orthorhombic InLaO3 (space group No. 62), uniaxial strain ε = -2.25% along [100]
functional: PET-MAD-S 1.6 (machine-learned potential)
volume per atom: 13.9 Å³/atom
experimental value: unstrained InLaO3 (Pnma): volume = 13.97 Å³/atom (295 K, diffraction)